Computed values

Zn₄Ni₅Te₃O₁₈ in C2/c by r2SCAN+U → E_form -1.39 eV atom⁻¹
Tb₂Sc₃Si₄ in P2₁/c by r2SCAN meta-GGA → E_form -0.90 eV atom⁻¹
BaTe₃ in P-42₁m by r2SCAN+rVV10 → E_form -1.08 eV atom⁻¹
6H-Ba₃InIr₂O₉ by r2SCAN meta-GGA → E_form -2.00 eV atom⁻¹
ZrAs in P213 by r2SCAN meta-GGA → E_form -1.09 eV atom⁻¹
La₃PtI₃ in I4₁32 by r2SCAN+rVV10 → E_form -1.50 eV atom⁻¹
TiTa₃Si₂ in Fmm2 by r2SCAN meta-GGA → E_form -0.65 eV atom⁻¹
Hf₅Se₄ in I4/m by r2SCAN meta-GGA → E_form -1.06 eV atom⁻¹
IrTe2 in P-3m1 by rev-vdW-DF2 → E_form -0.24 eV atom⁻¹
lautite (CuAsS) in Pnma by r2SCAN+rVV10 → E_form -0.24 eV atom⁻¹; vs experiment: formation enthalpy -64.3 kJ/mol (at 298 K, by electromotive force measurements)
Li17Ag3Sn6 in P31m by r2SCAN+rVV10 → E_form -0.38 eV atom⁻¹
ZnHf4N3 in P63/mmc by DFT (PBEsol) → E_form -1.46 eV atom⁻¹
Pu₆ZrO₁₂ in R-3 by r2SCAN meta-GGA → E_form -3.57 eV atom⁻¹
MnP-type VAs, spin-unpolarized by r2SCAN meta-GGA → E_form -0.57 eV atom⁻¹
TmHfN₂ in P4/mmm by r2SCAN meta-GGA → E_form -2.01 eV atom⁻¹
Ag₂SiS₃ in P2₁/c by r2SCAN+D4 → E_form -0.47 eV atom⁻¹